First-principles data

NaSrIrH6 (No. 216) was studied in LDA, where its polycrystalline Poisson's ratio ν (Hill average) equals 0.255, its vL (polycrystal) equals 4.011 km s⁻¹, its speed of sound (shear waves, polycrystal) equals 2.300 km s⁻¹ and its elastic Debye temperature θD equals 343.4 K.
Within PET-OMAD-S (machine-learned potential), Rh is found to have a polycrystalline Poisson's ratio ν (Hill average) of 0.234, a vL (polycrystal) of 6.355 km s⁻¹, a speed of sound (shear waves, polycrystal) of 3.745 km s⁻¹ and an elastic Debye temperature θD of 519.2 K. Measurements on it find a Poisson's ratio of 0.26 (polycrystal, 295 K), a longitudinal speed of sound of 6.19 km/s, a transverse speed of sound of 3470 m/s and a Debye temperature of 480 K (compiled low-temperature limit).
YZrIn4 (No. 216) was studied in PBEsol, where its polycrystalline Poisson's ratio ν (Hill average) equals 0.258, its vL (polycrystal) equals 4.306 km s⁻¹, its speed of sound (shear waves, polycrystal) equals 2.460 km s⁻¹ and its elastic Debye temperature θD equals 286.6 K.
SrZrAu2Zn2 (No. 164) was studied in PBEsol, where its polycrystalline Poisson's ratio ν (Hill average) equals 0.344, its vL (polycrystal) equals 3.430 km s⁻¹, its speed of sound (shear waves, polycrystal) equals 1.671 km s⁻¹ and its elastic Debye temperature θD equals 202.7 K.
Within PBEsol, YFeOSe2 (No. 12) is found to have a polycrystalline Poisson's ratio ν (Hill average) of 0.293, a vL (polycrystal) of 5.125 km s⁻¹, a speed of sound (shear waves, polycrystal) of 2.775 km s⁻¹ and an elastic Debye temperature θD of 366.8 K.
ZrIr7 (No. 225) was studied in PBEsol, where its polycrystalline Poisson's ratio ν (Hill average) equals 0.253, its vL (polycrystal) equals 5.455 km s⁻¹, its speed of sound (shear waves, polycrystal) equals 3.138 km s⁻¹ and its elastic Debye temperature θD equals 424.5 K.
Within PBEsol, CsKS (No. 216) is found to have a polycrystalline Poisson's ratio ν (Hill average) of 0.356, a vL (polycrystal) of 2.916 km s⁻¹, a speed of sound (shear waves, polycrystal) of 1.380 km s⁻¹ and an elastic Debye temperature θD of 137.0 K.
Within HSE06, BaLaSc2O6 (No. 225) is found to have a polycrystalline Poisson's ratio ν (Hill average) of 0.293, a vL (polycrystal) of 6.638 km s⁻¹, a speed of sound (shear waves, polycrystal) of 3.594 km s⁻¹ and an elastic Debye temperature θD of 497.6 K.
Within PBEsol, ScTaIr2 (Cmmm) is found to have a polycrystalline Poisson's ratio ν (Hill average) of 0.342, a vL (polycrystal) of 4.683 km s⁻¹, a speed of sound (shear waves, polycrystal) of 2.294 km s⁻¹ and an elastic Debye temperature θD of 304.5 K.
Sc3GaO (Pm-3m) was studied in LDA, where its polycrystalline Poisson's ratio ν (Hill average) equals 0.237, its vL (polycrystal) equals 6.939 km s⁻¹, its speed of sound (shear waves, polycrystal) equals 4.071 km s⁻¹ and its elastic Debye temperature θD equals 540.2 K.
VCoSi (No. 216) was studied in HSE06, where its polycrystalline Poisson's ratio ν (Hill average) equals 0.268, its vL (polycrystal) equals 7.968 km s⁻¹, its speed of sound (shear waves, polycrystal) equals 4.486 km s⁻¹ and its elastic Debye temperature θD equals 636.0 K.
CrFeB2 (No. 38) was studied in PBEsol, where its polycrystalline Poisson's ratio ν (Hill average) equals 0.227, its vL (polycrystal) equals 9.117 km s⁻¹, its speed of sound (shear waves, polycrystal) equals 5.419 km s⁻¹ and its elastic Debye temperature θD equals 892.5 K.
Ca2PtBi3 (No. 155) was studied in r2SCAN, where its polycrystalline Poisson's ratio ν (Hill average) equals 0.383, its vL (polycrystal) equals 2.121 km s⁻¹, its speed of sound (shear waves, polycrystal) equals 0.923 km s⁻¹ and its elastic Debye temperature θD equals 98.35 K.
Within r2SCAN, CaO is found to have a polycrystalline Poisson's ratio ν (Hill average) of 0.216, a vL (polycrystal) of 8.226 km s⁻¹, a speed of sound (shear waves, polycrystal) of 4.952 km s⁻¹ and an elastic Debye temperature θD of 678.0 K. Experiment gives it a Poisson's ratio of 0.23, a longitudinal speed of sound of 7.933 km/s (rock salt, 273 K, Hill average of single-crystal constants, ultrasonic pulse), a transverse speed of sound of 4.905 km/s (300 K, isotropic average from elastic moduli) and a Debye temperature of 674.9 K (rock salt, single crystal, 298 K, from elastic constants, Hill average from single-crystal constants).
AgBC4P4 (No. 215) was studied in PET-OMAD-S (machine-learned potential), where its polycrystalline Poisson's ratio ν (Hill average) equals 0.473, its vL (polycrystal) equals 4.273 km s⁻¹, its speed of sound (shear waves, polycrystal) equals 0.967 km s⁻¹ and its elastic Debye temperature θD equals 109.1 K.
Within HSE06, Ta3Ir (No. 223) is found to have a polycrystalline Poisson's ratio ν (Hill average) of 0.268, a vL (polycrystal) of 5.042 km s⁻¹, a speed of sound (shear waves, polycrystal) of 2.837 km s⁻¹ and an elastic Debye temperature θD of 366.1 K.